Simulation summary

Calculations on 3R-MoSSe (R3m) with PBE+D3(BJ) yield a computed bandgap of 0.69 eV. In the lab, MoSSe (Janus 1H monolayer, P3m1) shows an optical gap of 1.75 eV (monolayer, 77 K, photoluminescence).
With DFT-LDA, we obtain for a two-dimensional crystal of WMoS₄ (Pmma) (3 monolayers) a computed bandgap of 0.92 eV. In experiments on WMoS4 (alloy, P63/mmc), the band gap is 2.2 eV (1 layer, 300 K, scanning tunnelling spectroscopy).
Calculations on a (100) slab of titanium dioxide(B) (C2/m) (5.8 Å thick film) with DFT-LDA yield a computed bandgap of 3.36 eV. In experiments on TiO2 (TiO2 (B), C2/m), the band gap is 3.0 eV (n-type).
Calculations on the (11-20) surface of Al2PSb (P3m1) (10.2 Å film) with HSE06@PBE yield a computed bandgap of 1.47 eV.
Calculations on Ce₂NAs (R-3m) with r2SCAN meta-GGA yield a computed bandgap of 0.00 eV.
With DFT (PBEsol), we obtain for a (11-20) slab of alumina (Al₂O₃) (R3m) (6.0 Å thick film) a computed bandgap of 4.04 eV. Measurements on bulk Al2O3 (R-3c) find a band gap of 8.8 eV.
Calculations on the (11-20) surface of Al4PAs2Sb (R3m) (8.1 Å film) with HSEsol yield a computed bandgap of 1.49 eV.
Calculations on a (0001) surface slab of CoNi₂ (~12 Å thick ({111} of the parent cubic lattice), outermost Ni replaced by Cu) with DFT (PBEsol) yield a computed bandgap of 0.00 eV.
Calculations on a (110) slab of boron nitride (BN) (F-43m) (11.5 Å thick film) with non-SCC DFTB+LJ (tight binding) yield a computed bandgap of 3.80 eV. When bulk BN (zincblende, F-43m) is measured, the band gap is 6.17 eV.
Calculations on CuInSeS (Cc) with DFT (PBEsol) (remark: doubtful: the gap is so narrow that the bands may be crossed or inverted) yield a computed bandgap of 0.05 eV. When CuInSeS (alloy, I-42d) is measured, the band gap is 1.2 eV.
Calculations on CoSnO3 (R-3) with DFT (PBEsol) yield a computed bandgap of 0.00 eV.
Calculations on a (110) slab of CsTlClBr (P4mm) (13.7 Å thick film) with HSE06@PBE yield a computed bandgap of 4.09 eV.
Calculations on the (11-20) surface of ScCu2GaO4 (P-3m1) (6.2 Å film) with HSE06 hybrid DFT yield a computed bandgap of 2.43 eV.
With HSE06@PBE, we obtain for CsAuBr₃ perovskite (I4/mmm) a computed bandgap of 1.30 eV. In experiments on it, the band gap is 1.6 eV.
With LDA+U, we obtain for Li2TiGeO5 (P4/nmm) a computed bandgap of 3.82 eV.
With HSEsol, we obtain for a two-dimensional crystal of W₂S₃Se (P2₁/m) (2 monolayers) a computed bandgap of 1.90 eV.